First-principles data

compound & space group & case & functional & remark & result & observed \\
\hline
In2GaAlN4 & R3m & - & PBEsol & - & formation energy -0.4 eV/atom & - \\
AlAsIn$_{2}$Sb$_{2}$ (11-20) & P3m1, no. 156 & 8.9 Å thick film & PBE & - & electron affinity 3.7 eV & - \\
Ta4V & Fmmm & - & MACE-MPA-0 (machine-learned potential) & - & formation energy 0.0 eV/atom & - \\
CdZn (11-20) & P-6m2, no. 187 & 10.2 Å thick film & PBE & - & work function 4.0 eV & - \\
In$_{2}$SSe & P3m1, no. 156 & - & PET-OMat-S+D3(BJ) (machine-learned potential) & - & volume 28 Å³/atom & - \\
rhombohedral bismuth (10-11) & R-3m, no. 166 & 15.1 Å thick film & PBE & doubtful & density of states within about 0.2 eV of the Fermi level 0.219 states/eV per atom & - \\
calcium tin oxide & R-3, no. 148 & neutral tin-on-calcium antisite defect, periodic cell with 30 atoms & PBEsol & - & mean outward shift of the defect site's first shell of neighbours 0.079 Å; largest shift of a host atom 0.091 Å & - \\
potassium hexabromoselenate & I4/mmm, no. 139 & - & PET-OMat-S (machine-learned potential) & - & volume 34 Å³/atom & K2SeBr6 (Fm-3m): volume 30.91 Å³/atom (diffraction) \\
Al$_{4}$BaGe$_{4}$Zr & P2/m, no. 10 & - & PBE & - & density of states within about 0.4 eV of the Fermi level 0.386 states/eV per atom & - \\
In3GaSe4 & Pm & - & PBE+D3(BJ) & - & volume 28 Å³/atom & - \\
HfN$_{2}$Zr & P4/mmm, no. 123 & - & PBEsol & - & elastic Debye temperature 576.1 K & - \\
SiSn & P3m1 & Mg substituting for Si (site 1 of 6), 5.56% Mg & r2SCAN & - & density of states within about 0.4 eV of the Fermi level 0.200 states/eV per atom & - \\